First-principles data

Calculations on K2P4S11 in P1 with r2SCAN meta-GGA yield a clamped-ion permittivity ε∞ computed with the r2SCAN functional of 4.97.
With HSE06 hybrid DFT, we obtain for GaBi3O6 in R3 a calculated band gap of 3.0 eV.
With r2SCAN+U, we obtain for NiFe3MoO8 in Cm a ΔHf of -1.4 eV atom⁻¹.
With DFT (PBE), we obtain for VNaCs2O4 in Cmc21 a calculated band gap of 4.0 eV.
With r2SCAN meta-GGA, we obtain for CuLiP2N4 in I-4 a net magnetization of 0.0 μB per atom.
Calculations on olivine-type Fe2SiSe4 with r2SCAN meta-GGA yield a max. AM spin splitting of 0.20 eV, an average altermagnetic spin splitting of 0.019 eV and an altermagnetic (AM) stabilisation energy ΔE = min(E_non-AM) − min(EAM) of 0.9 meV per magnetic atom.
Calculations on CrSI in Pmmn with r2SCAN+rVV10 (remark: the magnetic order is undecided) yield a largest local moment of 2.80 μB, a net magnetization of 0.46 T and a FM stabilisation energy against the most favourable competing order of 0.0 meV per magnetic atom.
Calculations on V3NbLi2O8 in P4332 (element: Li) with r2SCAN+U yield a maximum lattice strain upon complete lithium intercalation of 1.2 %, an average Li intercalation voltage of 0.98 V and a Li insertion capacity of 17 mAh/g.
Calculations on Cu3Si2S6 in P1 (non-spin-polarized) with DFT (PBE) yield a ΔHf of -0.4 eV atom⁻¹.
With r2SCAN meta-GGA, we obtain for ReAgKCl6 in P42/mmc a ΔHf of -1.1 eV atom⁻¹.
Calculations on FeCs2SbSe5 in C2/m with r2SCAN+rVV10 yield a net magnetization of 0.0 μB per atom.
Calculations on Cr2LiO4 in P21/c with PBE+U yield a theoretical density of 4.24 g/cc and a total DOS at the Fermi energy of 0.22 per eV per atom.
Calculations on FeNiP4 in P21 with r2SCAN meta-GGA yield a bulk elastic modulus of 166 GPa.
Calculations on Lu10O23Se4 in P1 with HSE06 hybrid DFT yield a ΔHf of -2.7 eV atom⁻¹.
With r2SCAN+U, we obtain for VCuF8 in P21 an atomic volume of 13 Å³/atom.
Calculations on ZrSrBaO4 in C2/m with r2SCAN meta-GGA yield a net magnetization of 0.0 μB per atom.
Measurements on Fe3Se4 (C2/m) find a formation enthalpy of -235 kJ/mol (give or take 0.044, at 298 K). With r2SCAN meta-GGA, we obtain for Fe3Se4 in Pmm2 a ΔHf of -0.3 eV atom⁻¹.
Calculations on OsK2I6 in P21/c with DFT (PBE) yield a net magnetization of 0.2 μB per atom.
Calculations on Mo3K2O10 in C2/c with G₀W₀@r2SCAN yield a calculated minimum direct gap minus fundamental gap from G0W0, excluding exciton binding of 0.00 eV.
Calculations on Cu2Hf3F15 in P2/m with r2SCAN meta-GGA yield a ΔHf of -3.3 eV atom⁻¹.
Calculations on Cr2CaF10 in C2 with r2SCAN+U yield a net magnetization of 0.0 μB per atom.
Calculations on Fe2K5P4 in C2 with r2SCAN meta-GGA yield a calculated band gap of 0.1 eV.
Calculations on Nb2CsCl7 in P2/c with r2SCAN+rVV10 yield a theoretical density of 3.65 g/cc and a cohesive energy Ec of 4.15 eV atom⁻¹.
With PBE with spin-orbit coupling in second variation, we obtain for Rh7Mn5Te2 in R-3m a MCA constant K from DFT-PBE of 1.23 MJ/m³, a GGA-PBE anisotropy energy E_MAE per magnetic atom of 0.135 meV and an orbital moment at the site with the largest magnetic moment (PBE) of 0.015 μB.